Computed values

CdSe (P6₃/mmc, No. 194) | rSCAN | volume 23.2 Å³ per atom [experiment: CdSe (P63mc): volume = 28.05 Å³/atom (diffraction)]
half-Heusler TiCoSb (F-43m, No. 216), at 8 GPa | DFT-LDA | computed smallest direct gap 1.950 eV
Cr3Si-type Nb₃Sb, -1.2% uniaxial strain along [001] | vdW-DF2 (remark: doubtful) | density of states within about 0.2 eV of the Fermi level 0.477 states/eV per atom
defect chalcopyrite HgAl2Se4 (I-4) | GGA-PBEsol (remark: without LO-TO splitting) | highest zone-center phonon frequency 372 cm⁻¹
3C-GaP | PBE0@PBE | computed band gap 2.90 eV [experiment: band gap = 2.27 eV (zincblende, 300 K)]
PtNiSi₄ (R-3m, No. 166) | PET-OMat-S (machine-learned potential) | elastic constant C44 19.23 GPa | Poisson's ratio (Hill average) 0.431 | longitudinal speed of sound in a polycrystal 4.899 km/s | transverse speed of sound in a polycrystal 1.704 km/s | elastic Debye temperature 234.2 K
cubic K₃Bi (Fm-3m, No. 225), at 0.5 GPa | GLLB-SC | mean electron effective mass 0.16 electron masses
CsCl-type IrGa (Pm-3m, No. 221) | GGA-PBE | shear modulus (Hill average) 41.03 GPa | Young's modulus (Hill average) 115.8 GPa | elastic constant C11 248.3 GPa | elastic constant C12 202.9 GPa | elastic constant C44 60.96 GPa | Poisson's ratio (Hill average) 0.411
perovskite-type LuRh₃B | GGA-PBEsol | density of states within about 0.2 eV of the Fermi level 0.653 states/eV per atom | shear modulus (Hill average) 104.4 GPa | Young's modulus (Hill average) 268.9 GPa | elastic constant C11 405.4 GPa | elastic constant C12 114.5 GPa | elastic constant C44 83.37 GPa
rock-salt MgS, +2% biaxial strain in the (001) plane | GGA-PBEsol | mean electron effective mass 0.35 electron masses
alpha-Li₂O, at 10 GPa | PET-OMAD-S (machine-learned potential) | shear modulus (Hill average) 85.61 GPa | Young's modulus (Hill average) 206.3 GPa | elastic constant C11 255.3 GPa | elastic constant C12 47.08 GPa | elastic constant C44 75.10 GPa | Poisson's ratio (Hill average) 0.205 [experiment: Li2O (Fm-3m) at ambient pressure: Young's modulus = 140 GPa (ceramic), C11 = 202 GPa (300 K, inelastic neutron scattering), C12 = 25 GPa, C44 = 59 GPa (300 K, inelastic neutron scattering)]
YAg₂ (I4/mmm, No. 139), on the lattice of ScAg2 | PET-OMAD-S (machine-learned potential) | lowest optical phonon at the zone centre (negative if imaginary) 148.2 cm⁻¹
delafossite PtCoO₂, +3% biaxial strain in the (0001) plane | GGA-PBEsol | strain normal to the (0001) plane -1.500 %
AlB₂N₂P (I-4m2, No. 119), +1.2% biaxial strain in the (001) plane | DFT-LDA | hole mass (harmonic mean over directions) 0.393 m_e | energy relative to the unstrained cell 3.393 meV/atom | mean in-plane stress, positive in tension 4.913 GPa
ZrW₂ (Fd-3m, No. 227), -0.5% biaxial strain in the (110) plane | rev-vdW-DF2 | density of states within about 0.2 eV of the Fermi level 0.464 states/eV per atom
Nb₂Hf₂C₃ (I4/mmm, No. 139), on the lattice of Nb2W2C3 | optB88-vdW | density of states within about 0.2 eV of the Fermi level 0.578 states/eV per atom